First-principles data

HSE06 hybrid DFT run on wurtzite AlAs (P63mc), (11-20) surface, 8.0 Å film finished: theoretical minimum vertical band gap = 2.350 eV; vs observed: bulk AlAs (zincblende, F-43m): smallest direct gap = 3.14 eV (300 K, transmission)
DFT-LDA run on β-InSe, 2D sheet, 1 layer thick finished: theoretical minimum vertical band gap = 1.769 eV; vs observed: bulk InSe (P63/mmc): band gap = 1.28 eV
r2SCAN meta-GGA run on In3NAsSb (P3m1), (11-20) surface, 8.3 Å film finished: theoretical minimum vertical band gap = 0.427 eV
HSE03 run on Pb4S3Se (R-3m), (11-20) surface, 10.5 Å film finished: theoretical minimum vertical band gap = 0.335 eV
DFT (PBE) run on (100) orthorhombic TaVO₅ surface (Pmn2₁, no. 31), thickness t = 3.8 Å finished: theoretical minimum vertical band gap = 2.230 eV
HSE06 hybrid DFT run on rhombohedral MgGeBr₆ (R3, no. 146) finished: theoretical minimum vertical band gap = 2.501 eV
r2SCAN meta-GGA run on (110) tetragonal ordered PbS₀.₅Se₀.₅ surface (P4/mmm, no. 123), thickness t = 12.0 Å finished: theoretical minimum vertical band gap = 1.339 eV; vs observed: bulk PbS0.5Se0.5 (alloy, Fm-3m): band gap = 0.33 eV (300 K)
PBE+D3(BJ) run on MgCdCl4 (C2/m), sheet, 2 layers finished: theoretical minimum vertical band gap = 4.112 eV
HSE06@PBE run on (010) orthorhombic MgGeAs₂ surface (Pna2₁, no. 33), thickness t = 8.4 Å finished: theoretical minimum vertical band gap = 1.916 eV
HSE06 hybrid DFT run on CaMgSi (Pnma), (010) surface, 8.8 Å film finished: theoretical minimum vertical band gap = 0.736 eV; vs observed: bulk CaMgSi (Pnma): band gap = 0.26 eV (photoemission)
DFT (PBE) run on (010) fergusonite LuTaO₄ surface (C2/c, no. 15), thickness t = 10.9 Å finished: theoretical minimum vertical band gap = 3.716 eV
PBE+D3 run on tetragonal Ga₂AlP₃ (I-4m2, no. 119) finished: theoretical minimum vertical band gap = 1.794 eV
PBE+D3 run on (11-20) trigonal ordered Ga₀.₇₅Al₀.₂₅As₀.₅Sb₀.₅ surface (P3m1, no. 156), thickness t = 6.3 Å finished: theoretical minimum vertical band gap = 0.535 eV
DFT (PBEsol) run on rhombohedral ordered AlAs₀.₂₅Sb₀.₇₅ (R3m, no. 160) finished: theoretical minimum vertical band gap = 0.413 eV
DFT (PBE) run on galena (PbS), (001) facet, thickness t = 8.9 Å finished: theoretical minimum vertical band gap = 0.926 eV; vs observed: bulk PbS (rocksalt, Fm-3m): smallest direct gap = 0.41 eV (300 K, direct)
HSEsol run on tetragonal ordered ZnSe₀.₈Te₀.₂ (I-4m2, no. 119) finished: theoretical minimum vertical band gap = 2.023 eV